DFT results

compound, symmetry, system, method, cell volume per atom [Å³/atom], measured
pyrochlore Dy2Pd2O7, -, -, r2SCAN, 11.8, -
Ti4GaN2, Cmcm, -, r2SCAN, 12.3, -
Hf, I-43d, -, PBEsol, 21.5, Hf (P63/mmc): volume 22.38 Å³/atom (diffraction)
Mg6Hf9N16, I-42m, -, HSE06, 11.6, -
LaSb2, P4/nmm, no spin, r2SCAN, 31.1, -
Ba12Lu23AgO48, Pm, -, r2SCAN, 15.0, -
La2Rh, R-3m, -, r2SCAN, 32.2, -
NdZnAsO, P4/nmm, -, HSE06, 18.6, -
SrPt5Si, P4/mmm, -, r2SCAN, 17.1, -
Ba3Si4Se, Pnma, -, r2SCAN, 31.8, -
Si2O, R-3m, -, r2SCAN, 17.7, -
CsAgI2, Cmcm, -, r²SCAN+rVV10, 40.8, -
Li2Sc3Zr5N9, Pm, -, r2SCAN, 12.2, -
Ca3MgCdSb2Te2, R3m, -, r²SCAN+rVV10, 30.0, -
Na4Al3Ge3O14H, Cc, spin polarisation off, r2SCAN, 14.4, -
TlInTeO6, P42nm, -, r²SCAN+rVV10, 12.8, -
Ho2Te3, C2/m, -, r²SCAN+D4, 34.3, -
W2Si, P4/nmm, -, r2SCAN, 14.7, -
TmCuO2, P63/mmc, -, r2SCAN, 14.5, -
MnTiO3-II, -, -, HSE06, 10.7, MnTiO3 (R-3): volume 10.89 Å³/atom (diffraction)
Ca3Ge2Si(BO3)6, P-1, -, r2SCAN, 9.8, -
AlH3SiCO3, R-3, -, r²SCAN+D4, 10.5, -
PaTaC2, Pnma, -, r2SCAN, 13.8, -
Ti2V10W3Ag5, P4/mmm, -, r2SCAN, 15.1, -